Simulation summary

At the GFN1-xTB (tight binding) level, h-BN [P63/mmc] (+3% uniaxial strain along [11-20], other dimensions held) shows an E_strain of 20.50 meV/atom and a tension-positive uniaxial stress of 23.14 GPa. At the DFT-PBEsol level, InYO3 [P3m1, no. 156] (remark: doubtful) shows a directionally averaged hole effective mass (harmonic mean) of 0.957 m_e. At the Stillinger-Weber (force field) level, Cd7S5Se2 [R3m] (-4.5% biaxial strain in the (0001) plane) shows an E_strain of 45.27 meV/atom and an average in-plane stress (tensile positive) of -6.579 GPa. According to DFT-PBEsol, Cd5HgSe6 [P-3m1, no. 164] (at 1 GPa) has a mean atomic volume of 22.1 Å³/atom. At the DFT (LDA) level, 1T-NiTe2 [P-3m1, no. 164] shows a mean atomic volume of 21.4 Å³/atom. Experimentally, NiTe2 (P-3m1) has a volume of 22.94 Å³/atom (diffraction). At the PET-MAD-S 1.6 (machine-learned potential) level, TaVP2 [Pmm2, no. 25] shows a lowest Γ-point phonon frequency excluding acoustic modes (imaginary reported as negative) of 137.1 cm-1. According to DFT-PBE, a 2D sheet of Au2Te2S has an electron work function of 4.77 eV. According to PET-OMAD-S (machine-learned potential), Si2VMo2N5 [R3m] has a mean atomic volume of 8.7 Å³/atom.